Calculated properties

TiVON (space group #123) was studied in DFT-r2SCAN, where its ΔH<sub>f</sub> equals -2.0 eV atom⁻¹.

Within DFT-PBEsol, TiTa3C2N2 (space group R-3m) is found to have a ΔH<sub>f</sub> of -1.1 eV atom⁻¹.

Within DFT-r2SCAN, Föppl-structure Li<sub>2</sub>O<sub>2</sub> is found to have a ΔH<sub>f</sub> of -1.5 eV atom⁻¹. Experiment gives Li2O2 (P63/mmc) a formation enthalpy of -636 kJ/mol (298 K).

Within DFT (LDA), LaPtO (space group #63) is found to have a ΔH<sub>f</sub> of -2.2 eV atom⁻¹.

Hf2Be2C3 (space group R-3m) was studied in DFT-r2SCAN, where its ΔH<sub>f</sub> equals -0.7 eV atom⁻¹.

Within DFT-r2SCAN, CoNi<sub>3</sub>Si<sub>8</sub> (space group #166) is found to have a ΔH<sub>f</sub> of -0.4 eV atom⁻¹.

Within DFT-PBEsol, Ba<sub>4</sub>Al<sub>2</sub>O<sub>7</sub> (space group #194) is found to have a ΔH<sub>f</sub> of -2.7 eV atom⁻¹.

NaCaTa2O6 (space group Pmn21) was studied in DFT-r2SCAN, where its ΔH<sub>f</sub> equals -3.0 eV atom⁻¹.

Rb<sub>2</sub>KBi<sub>2</sub>ScS<sub>6</sub> (space group #164) was studied in r²SCAN+rVV10, where its ΔH<sub>f</sub> equals -1.3 eV atom⁻¹.

vaterite-type DyBO<sub>3</sub> (space group #15) was studied in DFT-r2SCAN, where its ΔH<sub>f</sub> equals -3.4 eV atom⁻¹.

VO<sub>2</sub>F (space group #51) was studied in r²SCAN+U, where its ΔH<sub>f</sub> equals -2.4 eV atom⁻¹.

KBa6Nb3O13 (space group P4mm) was studied in DFT-r2SCAN, where its ΔH<sub>f</sub> equals -2.9 eV atom⁻¹.

GaSi<sub>2</sub>P (space group #160) was studied in DFT-r2SCAN, where its ΔH<sub>f</sub> equals -0.2 eV atom⁻¹.

W<sub>2</sub>SiTeSe<sub>5</sub> (space group #3) was studied in r²SCAN+rVV10, where its ΔH<sub>f</sub> equals -0.4 eV atom⁻¹.

GeB<sub>2</sub>O<sub>5</sub> (space group #4) was studied in DFT-HSE06, where its ΔH<sub>f</sub> equals -2.1 eV atom⁻¹.

Cu<sub>2</sub>Se (space group #90) was studied in r²SCAN+rVV10, where its ΔH<sub>f</sub> equals -0.1 eV atom⁻¹. In experiments on Cu2Se (P21/c), the formation enthalpy is -59.31 kJ/mol (powder, 298.15 K, calorimetry).

ordered CaSn<sub>0.5</sub>Ge<sub>0.5</sub>Te<sub>2</sub> (space group #8) was studied in DFT-r2SCAN, where its ΔH<sub>f</sub> equals -1.0 eV atom⁻¹.

Within DFT-HSE06, TlPbZrTaO<sub>6</sub> (space group #160) is found to have a ΔH<sub>f</sub> of -2.4 eV atom⁻¹.

Within DFT-r2SCAN, ScTi2B2N2 (space group P-3m1) is found to have a ΔH<sub>f</sub> of -1.6 eV atom⁻¹.

Within r²SCAN+U, CrTiNbO<sub>6</sub> (space group #113) is found to have a ΔH<sub>f</sub> of -2.9 eV atom⁻¹.

FeNbO<sub>4</sub> (space group #19) was studied in r²SCAN+U, where its ΔH<sub>f</sub> equals -2.4 eV atom⁻¹.

Within r²SCAN+rVV10, Al<sub>6</sub>Sb<sub>4</sub>Te<sub>3</sub> (space group #9) is found to have a ΔH<sub>f</sub> of -0.3 eV atom⁻¹.

Within DFT-r2SCAN, CuGe2 (space group Fm-3m) is found to have a ΔH<sub>f</sub> of 0.2 eV atom⁻¹.

Within DFT-r2SCAN, BaLa<sub>2</sub>S<sub>4</sub> (space group #122) is found to have a ΔH<sub>f</sub> of -2.5 eV atom⁻¹.